Calculated properties

ordered In$_{0.8}$Al$_{0.2}$As$_{0.8}$Sb$_{0.2}$ (R3m, no. 160) by PET-MAD-S 1.6 (machine-learned potential) => incompressibility 55 GPa
MgTiO$_{3}$ (C2/m, no. 12) by rigid-ion Morse (force field) (remark: doubtful: it relaxed to a cell whose proportions differ from the given one's by over 8%) => incompressibility 99 GPa [expt.: MgTiO3 (R-3): bulk modulus 161 GPa (single crystal, high-pressure single-crystal X-ray diffraction)]
HfTa$_{2}$S$_{4}$Se$_{2}$ (P$\bar{3}$m1, no. 164) by rVV10 => incompressibility 43 GPa
VNiSi (P6$_{3}$/mmc, no. 194) by PET-OMat-S (machine-learned potential) => incompressibility 194 GPa
Ti$_{5}$Cr (P$\bar{1}$, no. 2) by DFT-PBEsol => incompressibility 124 GPa
CuRhPt$_{2}$Al$_{4}$ (P4mm, no. 99) by PET-OMat-S (machine-learned potential) => incompressibility 163 GPa
CdAl$_{2}$O$_{4}$ (P$\bar{4}$2m, no. 111) by SevenNet-l3i5 (machine-learned potential) => incompressibility 100 GPa
Sr$_{2}$H$_{2}$O$_{2}$ClBr (P3m1, no. 156) by DFT-PBEsol => incompressibility 38 GPa